First-principles data

Mg₂Al₃GaTe₈ in C2, monoclinic was studied in r²SCAN, where its V/N equals 32.9 A^3/atom.

Within PBEsol, WPd₂Pt in I4/mmm, tetragonal ((001) in-plane biaxial strain of +1.5%) is found to have a V/N of 14.9 A^3/atom.

Within rev-vdW-DF2, ZrTaS2Te2 in P3m1 (-2.4% uniaxial strain along [1-100]) is found to have a V/N of 23.9 A^3/atom.

In experiments on MoAl5 (R-3c), the volume is 15.47 Å³/atom (diffraction). MoAl₅ in R32, rhombohedral was studied in TM, where its V/N equals 15.0 A^3/atom.

In experiments on Ni3Sn (Fm-3m), the volume is 13.37 Å³/atom (diffraction). Within OFR2, Ni₃Sn in I4/mmm, tetragonal is found to have a V/N of 12.4 A^3/atom.

Ba₃CaRu₂S₉ in P3̄m1, trigonal was studied in PBEsol, where its V/N equals 22.5 A^3/atom.

Within MACE-MPA-0 (machine-learned potential), SrGeSb2O8 in C2/m is found to have a V/N of 15.1 A^3/atom.

SmMn₂Sn₂ in I4/mmm, tetragonal was studied in SevenNet-0 (machine-learned potential) (remark: not the ground state), where its V/N equals 22.0 A^3/atom.

Y₅PAs₄ in Immm, orthorhombic ((001) in-plane biaxial strain of +0.8%) was studied in PBEsol, where its V/N equals 23.6 A^3/atom.

YNbIr₂Sb₂ in Pmn2₁, orthorhombic was studied in PET-MAD-S 1.6 (machine-learned potential), where its V/N equals 21.7 A^3/atom.

Measurements on YAg (Pm-3m) find a volume of 23.70 Å³/atom (diffraction). YAg in Cmcm, orthorhombic was studied in r²SCAN, where its V/N equals 24.6 A^3/atom.

LiZrPdIn in P4/nmm, tetragonal was studied in PBEsol, where its V/N equals 18.0 A^3/atom.

NaCaClBr₂ in Cmcm, orthorhombic was studied in PET-MAD-S 1.6 (machine-learned potential), where its V/N equals 27.9 A^3/atom.

CrCuAl in I4mm, tetragonal was studied in LAK (remark: not the ground state; doubtful), where its V/N equals 12.8 A^3/atom.

Within PBEsol, Mg₃Cu₃P₄ in P4̄3m, cubic is found to have a V/N of 17.4 A^3/atom.

Within PBEsol, InMoN₂ in R3̄m, rhombohedral is found to have a V/N of 12.7 A^3/atom.